Simulation summary

PBEsol+D3(BJ) run on MgLi2PbS4 (I-42m) finished: lowest optical phonon at the zone centre (negative if imaginary) = 79.75 cm⁻¹
HSE06 hybrid DFT run on ordered Sn0.3125Ge0.625Si0.0625 (P3m1) finished: theoretical band gap = 0.00 eV
PET-OMat-S (machine-learned potential) run on CoIrNi2Si4 (Pmm2) finished: formation energy = -0.47 eV per atom
r2SCAN meta-GGA run on CaMgAl2O5 (Cm) (remark: doubtful: it includes the strain energy of another functional's geometry) finished: formation energy = -3.20 eV per atom
HSE06 hybrid DFT run on gadolinium copper oxide (I4/mmm), pressure: 8 GPa (remark: doubtful: a missing or small moment may come from starting with too little spin, or none) finished: theoretical band gap = 0.00 eV; vs measured: Gd2CuO4 (I4/mmm) at ambient pressure: optical gap 1.36 eV
r2SCAN meta-GGA run on Co6Al (R-3), pressure: 6 GPa finished: density of states within about 0.2 eV of the Fermi level = 0.960 states/eV per atom, spin polarisation near the Fermi level = -70.26 %, largest spin moment on one atom = 1.868 μB
HSE06+D3 run on C6H14N2 (P21/c), +0.75% biaxial strain in the (001) plane finished: theoretical band gap = 5.79 eV
DFT (PBEsol) run on HfZr2TiO8 (C222), +3% isotropic strain within the (010) plane finished: volume = 13.7 Å³ per atom
HSE06 hybrid DFT run on RuNi2Cu3 (Pm), +2% isotropic strain within the (010) plane finished: density of states within about 0.2 eV of the Fermi level = 0.494 states/eV per atom
r²SCAN+D3(BJ)-ATM run on Li2Ga2SiS6 (Cc) finished: lowest optical phonon at the zone centre (negative if imaginary) = 57.19 cm⁻¹, mean electronic relative permittivity = 4.683, long-wavelength refractive index (mean over directions) = 2.164
HISS run on UCuP2 (P4/nmm) finished: magnetic moment = 0.51 μB per atom; vs measured: UCuP2 (I4/mmm): net moment 0.245 μB/atom (by magnetic measurements, on a single crystal)
WC run on Mg2LiAlSe4 (I-42m) (remark: doubtful: it includes the strain energy of another functional's geometry) finished: formation energy = -1.16 eV per atom
PBEsol+SOC run on BaPrAlO4 (Cmcm) finished: magnetic moment = 0.28 μB per atom
DFT-LDA run on CoNi3Cu4 (P4mm) finished: magnetic moment = 0.40 μB per atom
LDA (VWN) run on Ti3IrN (Pm-3m) finished: density of states within about 0.2 eV of the Fermi level = 0.826 states/eV per atom
HSE06 hybrid DFT run on CuTe5 (Cmmm) finished: theoretical band gap = 0.00 eV
RS-DDH run on Cs2AlGaC4O12 (P-1), [100] axis strained by +2%, remaining dimensions unchanged finished: theoretical band gap = 7.92 eV
r2SCAN meta-GGA run on BaZnPb2 (I4/mmm), [110] axis strained uniaxially by +0.5% finished: lattice constant a = 5.206 Å, lattice constant c = 17.78 Å, density = 8.505 g/cm³, mean distance to the nearest neighbour = 3.302 Å, shortest distance from Ba to its first shell of neighbours = 3.278 Å, longest distance from Ba to its first shell of neighbours = 3.814 Å
HSE06 hybrid DFT run on HfGe3O8 (P-1), P-1 atomic arrangement with 41% mixed pairs finished: energy relative to the P2 order = -1.181 meV/atom
DFT (PBEsol) run on LiScTaCoCu2Al3 (Pm), -0.8% isotropic strain within the (001) plane finished: density of states within about 0.2 eV of the Fermi level = 0.707 states/eV per atom, energy relative to the unstrained cell = 0.884 meV/atom, mean in-plane stress, positive in tension = -1.237 GPa
r2SCAN meta-GGA run on Sr2Cr2O5 (Pmmm), spins alternating (001) planes (remark: doubtful) finished: density of states within about 0.2 eV of the Fermi level = 0.415 states/eV per atom, spin polarisation near the Fermi level = -11.91 %, largest spin moment on one atom = 3.152 μB
PET-OMat-S (machine-learned potential) run on BaPb2Te2Se (Immm) finished: volume = 36.3 Å³ per atom
PET-OMat-S (machine-learned potential) run on ScMo2AlIn3 (Cmmm), Cmmm atomic arrangement with 50% mixed pairs finished: volume = 19.5 Å³ per atom
HSE06 hybrid DFT run on Ti3Rh2In3 (P-62m) finished: theoretical band gap = 0.00 eV